* cubic Ba2LuVO6 (space group Fm-3m, No. 225), fixed Ba2ScVO6 cell: MGGAC computed bandgap 1.97 eV
* orthorhombic Be2Cd2STe3 (space group Pmm2, No. 25): PBEsol (remark: without LO-TO splitting) ω_max(Γ) 491 cm⁻¹
* orthorhombic Ti3SnO8 (space group C222, No. 21): PBEsol lattice thermal conductivity (κxx + κyy + κzz)/3 at 300 K 6.279 W/m·K, orientation-averaged phonon thermal conductivity at 300 K for isotopically pure material 6.303 W/m·K
* orthorhombic Mg2GaPN4 (space group Pmn2_1, No. 31): PET-OMat-S (machine-learned potential) (remark: without LO-TO splitting) ω_max(Γ) 897 cm⁻¹
* tetragonal PrAgO (space group P4/nmm, No. 129): MACE-MPA-0 (machine-learned potential) (remark: without LO-TO splitting) ω_max(Γ) 446 cm⁻¹
* trigonal Rb2TeO3 (space group P321, No. 150): r²SCAN+D3(BJ) V/N 22.4 Å³ per atom [lab value: Rb2TeO3 (C2/m): volume 22.73 Å³/atom (diffraction)]
* PdAuIn2 (space group P-3m1), -3% biaxial strain in the (0001) plane: LDA mean density of states in a window of roughly ±0.2 eV centred on EF 0.498 states/eV per atom, average vF 7.991 10⁵ m/s, energy difference ΔE with respect to the unstrained lattice 15.88 meV/atom, avg. in-plane stress (+ = tension) -3.309 GPa
* tetragonal Ba2ScLiO4 (space group P4/mmm, No. 123): r²SCAN0 computed bandgap 4.10 eV